PBEsol run on BaAl5O9 in P63/mmc, No. 194 (remark: doubtful: it includes the strain energy of another functional's geometry) finished: ΔEf = -3.04 eV per atom
WC run on V2CP MAX phase (remark: doubtful: it includes the strain energy of another functional's geometry) finished: ΔEf = -0.81 eV per atom
r²SCAN run on Zr2IrAuSn2 in R3m (remark: doubtful: it includes the strain energy of another functional's geometry) finished: ΔEf = -0.85 eV per atom
PET-OMat-S+D3(BJ) (machine-learned potential) run on Mg2SnBr6 in C2/m, sheet, 1 layer finished: ΔEf = -1.47 eV per atom
PBE+D3 run on Li3AlGa2S6 in C2, No. 5 (remark: doubtful: it includes the strain energy of another functional's geometry) finished: ΔEf = -1.01 eV per atom
PBEsol run on ScHfSi in P63/mmc finished: ΔEf = -0.55 eV per atom
PBEsol run on Co3Pd in Imm2 finished: ΔEf = 0.08 eV per atom
r²SCAN run on ordered K1.5Na0.5Ag4S3 in Cm, No. 8 finished: ΔEf = -0.58 eV per atom
PBE run on IrCo2Ni in P21/m finished: ΔEf = 0.03 eV per atom
PBE run on Cd5HgS3Se3 in Pm, No. 6 finished: ΔEf = -0.54 eV per atom
MACE-MPA-0 (machine-learned potential) run on Cs2O in R-3m, No. 166 finished: ΔEf = -1.08 eV per atom; vs experiment: formation enthalpy -345.9 kJ/mol, or -1.195 eV/atom (298 K, thermochemical tables)
SevenNet-0 (machine-learned potential) run on HfSnO4 in Pmmm, No. 47 finished: ΔEf = -2.64 eV per atom